| compound | symmetry | case | lab value | theory | remark | result |
|---|---|---|---|---|---|---|
| CoPdNi<sub>4</sub> | P3m1 | - | - | SCAN+rVV10 | - | total magnetic moment per atom 0.85 Bohr magnetons per atom |
| ZnCP<sub>2</sub> | R-3m | - | - | PBEsol+D3(BJ) | - | formation energy from the elements 0.63 eV per atom |
| NbOIBr<sub>2</sub> | C2 | - | - | r²SCAN+D3(BJ) | doubtful: two programs disagree under rVV10 | CBM effective mass 3.84 mₑ |
| Sn<sub>2</sub>CN<sub>4</sub> | Aea2 | +2.4% uniaxial strain along [001], other dimensions held | - | DFT-r2SCAN | - | average nearest-neighbour interatomic distance 1.676 Å; minimum first-shell coordination distance d<sub>min</sub> of N 1.214 Å; first-shell N bond distance (max.) 2.046 Å |
| GeO<sub>2</sub> (germania) | C2/m | - | GeO2 (rutile, P42/mnm): band gap 4.68 eV | r²SCAN50 | - | calculated direct gap E<sub>g</sub>,dir 8.140 eV |
| Cs<sub>2</sub>Rb<sub>2</sub>BeAsP | R3m | +0.75% biaxial strain in the (0001) plane | - | DFT-PBEsol | - | volume 38.6 A^3/atom |
| InAl<sub>3</sub>N<sub>4</sub> | Amm2 | - | - | DFT-PBEsol | - | volume 11.6 A^3/atom |
| tetragonal palladium(II) oxide | - | - | highest zone-centre phonon 651 cm⁻¹ (B1g, highest of Raman-active modes only, Raman scattering) | DFT-PBEsol | without LO-TO splitting | ω<sub>max</sub>(Γ) 601 cm⁻¹ |
| MgY2Al7 | P-4m2 | - | - | DFT-r2SCAN | - | formation energy from the elements -0.27 eV per atom |
| Ca<sub>2</sub>MgNSb | P4/mmm | - | - | DFT-PBEsol | - | formation energy from the elements -1.02 eV per atom |
| ZnSiPSb | Cc | -1.5% biaxial strain in the (001) plane | - | DFT-r2SCAN | without LO-TO splitting | ω<sub>max</sub>(Γ) 465 cm⁻¹ |
| wurtzite boron phosphide | - | -0.8% uniaxial strain along [0001] | unstrained BP (F-43m): volume 11.77 Å³/atom (diffraction) | DFT-PBEsol | - | volume 11.5 A^3/atom |
| AgZn<sub>2</sub>InSe<sub>4</sub> | I-42m | -4.5% biaxial strain in the (001) plane | - | DFT-r2SCAN | - | volume 24.3 A^3/atom |
| ZrHf<sub>2</sub>S<sub>2</sub>Se<sub>4</sub> | P-3m1 | - | - | rVV10 | - | volume 24.8 A^3/atom |
| W<sub>4</sub>S<sub>5</sub>Se<sub>3</sub> | P3m1 | - | - | HSE06+D3(BJ) | - | calculated E<sub>g</sub> 1.07 eV |
| V3P | Pm-3n | - | - | DFT (LDA) | doubtful: the average over energy may be far from the value at the Fermi level itself, and can even change the other way | electronic density of states near the Fermi level (within about 0.2 eV) 0.691 states/eV per atom |